DFT results

formula; space group; case; functional; computed E_gap [eV]; expt.
KAu2PSe4; I222, No. 23; at 1.5 GPa; evGW0@r2SCAN; 1.96; -
Ba2H2BrI; P4mm, No. 99; -; r2SCAN+D3(BJ); 3.37; -
ScCd3AlO6; R3m, No. 160; at 4 GPa; DFT-r2SCAN; 1.04; -
Cd2HgSe3; P3m1, No. 156; -; sX-LDA; 0.62; -
bixbyite In2O3; Ia-3; +2.4% biaxial strain in the (001) plane, other dimensions held; DFT (LDA); 0.69; unstrained In2O3 (cubic, Ia-3): band gap 2.8 eV (direct)
ZnAgGaTe3; Cm, No. 8; -; rSCAN; 0.43; -
AlGaSb2O8; P2, No. 3; -; AM05; 1.93; -
Al5C3N; P63mc, No. 186; -; GW (G₀W₀@HSE06); 1.82; Al5C3N (alloy, P63/mmc): band gap 2.2 eV
hafnium germanate; I41/amd, No. 141; -; DFT-HSE06; 6.35; -
Cu2HgIn2Se4S; Cm, No. 8; -; DFT-HSE06; 0.47; -
W2CrSi2C5; P3m1, No. 156; lattice parameters set to W2HfSi2C5 values; DFT-PBEsol; 0.00; -
KGaSe2; C2/c, No. 15; ε_biax = +2.4% in the (001) plane; DFT-HSE06; 3.44; -